Calculations on B2 Nb1 Ta1 in Amm2, orthorhombic with PET-MAD-S 1.6 (machine-learned potential) yield a volume of 11 Å³/atom.
In experiments on unstrained O4 P1 V1 (Cmcm), the volume is 10.65 Å³/atom (diffraction). With DFT-PBEsol, we obtain for O4 P1 V1 in Cmmm, orthorhombic (ε<sub>biax</sub> = +1.2% in the (001) plane) a volume of 9 Å³/atom.
Calculations on Mg1 O4 Zn3 in P-4m2, tetragonal (uniaxial strain ε = +3% along [110]) with DFT-PBEsol yield a volume of 12 Å³/atom.
Calculations on cadmium tin phosphide (CdSnP<sub>2</sub>) in R3m, rhombohedral (uniaxial strain ε = -0.8% along [1-100]) with PET-MAD-S 1.6 (machine-learned potential) yield a volume of 26 Å³/atom.